First-principles data

GaAlSe2 in P-6m2 was studied in SCAN+rVV10, where its mean atomic volume equals 24.9 A^3/atom. Ti6CuTe2 in P-62m, no. 189 was studied in DFT (r2SCAN), where its mean atomic volume equals 17.6 A^3/atom. AgCo4Ni3 in P3m1, no. 156 (biaxially strained by -1.5% in the (0001) plane) was studied in EAM (force field), where its mean atomic volume equals 11.7 A^3/atom. Within DFT (r2SCAN), Y2S2Se in Imm2 is found to have a mean atomic volume of 27.1 A^3/atom. Within MACE-MPA-0 (machine-learned potential), HgMg3Se2Te2 in R3m, no. 160 is found to have a mean atomic volume of 31.5 A^3/atom. Pt2CuAl4 in R-3m, no. 166 was studied in SevenNet-0 (machine-learned potential), where its mean atomic volume equals 15.4 A^3/atom. Within DFT-PBEsol, Fe4PtMn3 in C2/m, no. 12 (remark: doubtful) is found to have a mean atomic volume of 11.2 A^3/atom. Within DFT (r2SCAN), VWFe4 in F-43m, no. 216 is found to have a mean atomic volume of 12.5 A^3/atom. Al2Ti2O7 in C2/m, no. 12 was studied in DFT (r2SCAN) (remark: doubtful), where its mean atomic volume equals 11.4 A^3/atom. Co5AlCu in I4mm (+1.6% biaxial strain in the (001) plane) was studied in hybrid DFT (HSE06) (remark: doubtful: the cell isn't fully relaxed), where its mean atomic volume equals 12.1 A^3/atom. tetragonal TaRu was studied in BLYP, where its mean atomic volume equals 16.6 A^3/atom. In the lab, it shows a volume of 15.96 Å³/atom (diffraction). Ga4Al3P6As in R3m, no. 160 was studied in DFT (r2SCAN), where its mean atomic volume equals 20.7 A^3/atom. Within SCAN+rVV10, FeRhPd2 in P4/mmm, no. 123 (ferromagnetic alignment) is found to have a mean atomic volume of 13.8 A^3/atom. CoMn2VO6 in R3, no. 146 was studied in DFT-PBEsol (remark: doubtful), where its mean atomic volume equals 9.3 A^3/atom. Within hybrid DFT (HSE06), GaAl3P3As in P3m1, no. 156 is found to have a mean atomic volume of 21.0 A^3/atom. Within OFR2, HfZr2Rh3 in Immm, no. 71 (biaxially strained by -0.5% in the (001) plane) is found to have a mean atomic volume of 17.5 A^3/atom. Within HSE06+D3, C6H10N2O4 in Ibam, no. 72 (pressure: 4 GPa) is found to have a mean atomic volume of 7.1 A^3/atom. In the lab, C6H10N2O4 (Ibam) at ambient pressure shows a volume of 8.17 Å³/atom (293 K, diffraction). Within mBEEF, Mg4Bi2O in I4/mmm, no. 139 is found to have a mean atomic volume of 20.1 A^3/atom. LiAsO2 in P21/m, no. 11 was studied in HSE06+D3, where its mean atomic volume equals 13.1 A^3/atom. Cd2Hg4S3Se3 in Cm, no. 8 was studied in PET-MAD-S 1.6 (machine-learned potential), where its mean atomic volume equals 27.6 A^3/atom. Sn4Co2PdNi in Amm2 was studied in PET-OMat-S (machine-learned potential), where its mean atomic volume equals 17.5 A^3/atom. Within hybrid DFT (HSE06), RhCu4Ag4 in I4/mmm, no. 139 is found to have a mean atomic volume of 14.7 A^3/atom. Ru2NiAgAl6 in Amm2 was studied in HISS, where its mean atomic volume equals 13.7 A^3/atom. Within N12, Hg5MgS3Se3 in P3m1, no. 156 is found to have a mean atomic volume of 27.0 A^3/atom. Within DFT-PBEsol, CdPd2Ag in Fm-3m, no. 225 is found to have a mean atomic volume of 16.0 A^3/atom. Within DFT-PBEsol, Co2Pt2Ni3Al7 in P4/mmm, no. 123 (biaxially strained by -2% in the (001) plane) is found to have a mean atomic volume of 12.2 A^3/atom. PtZn3 in I4/mmm, no. 139 was studied in r2SCAN+SOC, where its mean atomic volume equals 13.9 A^3/atom. ZrIr8 in I4/mmm, no. 139 was studied in GFN1-xTB (tight binding), where its mean atomic volume equals 16.6 A^3/atom. Fr2Ni2Br3Cl3 in R-3m was studied in DFT (r2SCAN), where its mean atomic volume equals 27.2 A^3/atom. La2Ni4AlSi3 in P-4m2, no. 115 was studied in PET-OMat-S (machine-learned potential), where its mean atomic volume equals 16.5 A^3/atom. Ca3SnHf2O9 in P4/mmm, no. 123 (pressure: 1.5 GPa) was studied in DFT (r2SCAN), where its mean atomic volume equals 13.2 A^3/atom. Within PET-OMat-S (machine-learned potential), Sn2Si5 in R3m, no. 160 is found to have a mean atomic volume of 24.5 A^3/atom.